DFT results

PBE0@PBE run on HfGe2SiO8 (Pmmm) finished: calculated minimum vertical band gap = 4.003 eV
r2SCAN run on B3P2N, 2D sheet finished: ionization energy = 4.5 eV
PBE+U run on PbGd2BaO5 (P4/mbm) finished: a = 6.823 Å, unit-cell parameter c = 6.507 Å
PBEsol run on NiCoHf2Si2 (R3m), uniaxial strain ε = +0.5% along [0001] finished: volume = 16 Å3/atom
MACE-MPA-0 (machine-learned potential) run on Mg2CdZnO4 (P4/mmm), -1.5% biaxial strain in the (100) plane, other dimensions held finished: wavenumber of the lowest-lying optical phonon at the Brillouin zone centre (negative if imaginary) = 103.7 cm^-1
HSE06 run on TiPbO3 (R3m) finished: calculated Eg = 3.7 eV
GFN1-xTB (tight binding) run on karrooite (Ti2MgO5) (Cmcm) finished: calculated Eg = 1.8 eV; vs lab value: band gap 3.4 eV (pseudobrookite)
PBE0 run on AlKTe2 (I4/mcm) finished: calculated Eg = 3.0 eV
PBEsol run on CaF2-type NiSi2 finished: bulk modulus = 158 GPa
PBE run on NbZrHf2N4 (P2/m) finished: DOS near EF (about ±0.2 eV) = 0.368 states/eV per atom
PET-OMat-S (machine-learned potential) run on Mo3Ta3C4 (P3m1), biaxially strained by +1.6% in the (0001) plane finished: energy relative to the unstrained structure = 8.926 meV/atom, average in-plane normal stress (+ tensile, − compressive) = 7.107 GPa
PET-OMat-S (machine-learned potential) run on SnSiO4 (P2), -2% uniaxial strain along [010] finished: energy relative to the unstrained structure = 0.708 meV/atom, uniaxial tensile stress (negative in compression) = -0.697 GPa
r²SCAN+rVV10 run on Bi3Al2Ga (Imm2) finished: volume = 32 Å3/atom
SevenNet-0 (machine-learned potential) run on wurtzite InSb, B4-type starting model finished: E − E_rocksalt = -104.0 meV/atom
r2SCAN run on wurtzite AlN finished: calculated Eg = 4.9 eV; vs lab value: band gap 6.2 eV (wurtzite, 298 K)
PBEsol run on Cu2SrN2 (P2/m), biaxially strained by +1.5% in the (010) plane finished: a = 4.117 Å, b-axis length = 3.283 Å, unit-cell parameter c = 5.472 Å, density = 5.766 g cm⁻³, ⟨dNN⟩ = 2.038 Å, minimum distance from N to its nearest neighbors = 1.847 Å
SevenNet-0 (machine-learned potential) run on Mo2WTaN2 (P2_1/m), uniaxial strain ε = -3% along [100] finished: energy relative to the unstrained structure = 5.880 meV/atom, uniaxial tensile stress (negative in compression) = -5.263 GPa
MACE-MPA-0 (machine-learned potential) run on Al3P2As (P-3m1), biaxially strained by +2% in the (0001) plane finished: volume = 17 Å3/atom
PET-MAD-S 1.6 (machine-learned potential) run on MoAl5 (P6322) finished: E_f = -0.3 eV/atom
PBEsol run on Zn2CdS2Se (I-4m2), uniaxial strain ε = +2% along [100] (remark: without LO-TO splitting) finished: highest phonon wavenumber at q = 0 (without LO–TO splitting) = 302 cm^-1
PBEsol run on PbSi5C6 (P31m) finished: wavenumber of the lowest-lying optical phonon at the Brillouin zone centre (negative if imaginary) = 156.3 cm^-1, orientationally averaged electronic relative permittivity εr,∞ = 8.496, directionally averaged long-wavelength refractive index = 2.915, birefringence Δn (ne − no) = 0.066
rev-vdW-DF2 run on PdTeSe (P3m1), biaxially strained by -1% in the (11-20) plane finished: calculated Eg = 0.0 eV
PBE run on Ga3Pt5 (Cmmm), 10 GPa finished: a = 7.426 Å, b-axis length = 7.962 Å, unit-cell parameter c = 3.940 Å, density = 16.89 g cm⁻³, ⟨dNN⟩ = 2.602 Å, minimum distance from Pt to its nearest neighbors = 2.510 Å; vs lab value: Ga3Pt5 (Cmmm): a = 7.44, b = 8.031, c = 3.948 Å (diffraction, on the paper's own axes)
GFN1-xTB (tight binding) run on Sn2GeSi5 (Cm) finished: bulk modulus = 52 GPa
PBEsol run on TiHfC2 (Pmmn) finished: DOS near EF (about ±0.2 eV) = 0.152 states/eV per atom
r2SCAN run on Sc5GaN6 (P-6m2), uniaxial strain ε = -1.5% along [0001] finished: volume = 13 Å3/atom
LDA run on Fe3LaBa2O9 (P-3m1), under uniaxial strain of +2% in the [11-20] direction, other dimensions fixed finished: ⟨dNN⟩ = 2.078 Å, minimum distance from La to its nearest neighbors = 2.616 Å, longest La–neighbour distance in the first coordination sphere = 2.767 Å
PBE run on Ga4P3As (Amm2) (remark: doubtful) finished: low-frequency dielectric constant = 14
MACE-MPA-0 (machine-learned potential) run on TiCaO2Te (P4/mmm) finished: bulk modulus = 78 GPa
HSE06 run on SiGe (R-3m), biaxially strained by +2% in the (10-10) plane finished: calculated Eg = 0.8 eV; vs lab value: Si0.5Ge0.5 (alloy, amorphous): optical gap 1.43 eV (film, hydrogenated a-Si,Ge:H, about 50 at.% Ge, magnetron sputtered, Tauc plot)
PBEsol run on Al2PCl (R-3m) finished: E_f = -0.3 eV/atom
revTPSS run on HfAl2BaO6 (P4/mmm), 7.5 GPa (remark: doubtful) finished: orientationally averaged effective hole mass (harmonic average) = 1.764 m_0